DFT results

Within HSE06@PBE, the (110) face of tetragonal ordered Hf0.5Zr0.5O2 [I4_1/a, No. 88] (5.3 Å slab) is found to have an ionization potential of 6.21 eV.

As substituting for Se (site 4 of 7) in Ta2Mo2SSe7 [P3m1] (4.76% As) was studied in optB88-vdW (remark: doubtful), where its density of states within about 0.4 eV of the Fermi level equals 0.479 states/eV per atom.

The (11-20) face of rhombohedral In2CTe [R3m, No. 160] (3.9 Å slab) was studied in PBE, where its ionization potential equals 4.81 eV.

The (10-10) face of wurtzite SiC (slab thickness 10.7 Å, H-passivated) was studied in PBEsol, where its ionization potential equals 4.92 eV.

Within r²SCAN0, NiHfO3 [R-3] is found to have a magnetic moment of 0.40 μB/atom.

Within PBE+D3(BJ), trigonal Mo4S4SeTe3 [P3m1, No. 156] is found to have a formation energy of -0.63 eV/atom.

tetragonal Sr2ZrTiO6 [I4/m, No. 87] was studied in rigid-ion Morse (force field), where its volume equals 13.1 Å³/atom.

Within HSE03, C substituting for N (next to 3 Ge) in Ge3Si3N8 [P-6] (1 in 16) is found to have a calculated widest gap near the Fermi level of 1.564 eV, a calculated gap between filled and empty levels of 1.522 eV, a net spin moment of the cell of 1 μB and a largest spin moment on one atom of 0.408 μB.

BaLaBiCl8 [C2] was studied in AM05, where its hole mass (harmonic mean over directions) equals 1.643 m_e.

Within PBEsol, the (11-20) face of trigonal MnFeTe2 [P-3m1, No. 164] (6.1 Å slab) (remark: doubtful) is found to have a density of states within about 0.2 eV of the Fermi level of 0.662 states/eV per atom and a spin polarisation near the Fermi level of -17.35 %.

The (010) surface of AlGa2B3N6 [Cm] (8.6 Å film) was studied in r²SCAN (remark: doubtful: the cells may differ in a second way, such as a distortion that only some of them made, so their differences needn't come from the stated change), where its electron affinity equals 2.96 eV.

Within PBE, alpha-Ga is found to have a lattice constant a of 4.551 Å, a lattice constant b of 7.790 Å and a lattice constant c of 4.640 Å. When it is measured, a = 4.521, b = 7.662, c = 4.527 Å (293 K, on the paper's own axes).

The (010) face of orthorhombic SnGe4Si [Imm2, No. 44] (slab thickness 4.1 Å, H-passivated) was studied in PET-OMat-S (machine-learned potential), where its surface energy relative to the bulk and H2 molecules equals 0.225 J/m².

Within revPBE, SrFe2As2 [I4/mmm] (remark: doubtful) is found to have a density of states within about 0.4 eV of the Fermi level of 0.754 states/eV per atom.

C incorporated on the N sublattice (site 2 of 7) in monoclinic Al4B4N7As [Pm, No. 6] (with 3.57% carbon) was studied in rVV10 (remark: doubtful: the k-mesh, or the interpolation on it, may be too coarse), where its density of states within about 0.4 eV of the Fermi level equals 0.017 states/eV per atom.

The (001) face of orthorhombic TaSi2 [Fddd, No. 70] (13.0 Å slab) was studied in PBE, where its work function equals 4.30 eV. Experimentally, TaSi2 (P6422) has a work function of 4.75 eV.

Within r²SCAN, the (001) face of CrB-type CaSi [Cmcm, No. 63] (3.9 Å slab) is found to have a work function of 2.83 eV.

Within optB88-vdW, GeBiSbTe4 [R3m] (remark: without LO-TO splitting) is found to have a highest zone-center phonon of 166 cm-1.

The (010) face of orthorhombic PdNiSi2 [Pmn2_1, No. 31] (5.4 Å slab) was studied in PBEsol, where its work function equals 4.96 eV.

Ge substituting for Ga in wurtzite GaAs [P63mc] (1 in 24) was studied in LDA, where its lattice constant a equals 3.961 Å, its lattice constant c equals 6.514 Å, its mean distance from the doped site to its 4 nearest neighbours equals 2.469 Å and its change in volume per atom equals 0.836 %.

Within PET-OMAD-S (machine-learned potential), triclinic Cd6Zn4S6Te3Se [P1, No. 1] is found to have a bulk modulus of 56 GPa.

Within WC, the (001) face of monoclinic Ni3Te2 [P2_1/m, No. 11] (15.2 Å slab) is found to have a density of states within about 0.2 eV of the Fermi level of 0.889 states/eV per atom.

A 2D form of Bi2OS2 was studied in SCAN, where its electron affinity equals 3.38 eV.

trigonal TaSeS [P3m1, No. 156] was studied in LDA, where its volume equals 18.9 Å³/atom.

The (11-20) face of trigonal ordered Mg0.5Zn0.5O [P3m1, No. 156] (8.2 Å slab) was studied in PBE, where its calculated smallest direct gap equals 2.265 eV. In experiments on Mg0.5Zn0.5O (alloy, P63mc), the band gap is 4.5 eV (film).

Within PBE, the (001) face of monoclinic NiWO4 (7.4 Å slab) is found to have a largest spin moment on one atom of 1.596 μB.

Within r²SCAN+D3(BJ)-ATM, vanadium incorporated on the Mo sublattice in tetragonal Sr2ZnMoO6 (site fraction 1/4) is found to have a substitution energy of 0.95 eV.

AlBAsSb [R3m] was studied in rSCAN, where its density of states within about 0.4 eV of the Fermi level equals 0.138 states/eV per atom.

A 2D form of monoclinic SbPO4 [P2_1/m, No. 11] (thickness of 2 layers) was studied in PBE+D3(BJ), where its cleavage energy equals 0.61 J/m2.

Within LDA, the (010) face of orthorhombic W3Ge2Si4 [Fmm2, No. 42] (20.6 Å slab) is found to have a work function of 4.58 eV.

The (10-10) face of wurtzite ZnS [P6_3mc, No. 186] (13.1 Å slab) was studied in HSE06@PBE, where its ionization potential equals 6.78 eV. In the lab, ZnS (phase not stated) shows an ionisation energy of 7.5 eV.

The (010) face of orthorhombic In2AlAs3 [Imm2, No. 44] (18.9 Å slab) was studied in PBEsol, where its mean distance to the nearest neighbour equals 2.518 Å, its distance between the film's outermost nuclei equals 17.14 Å and its shortest distance between two atoms equals 2.453 Å.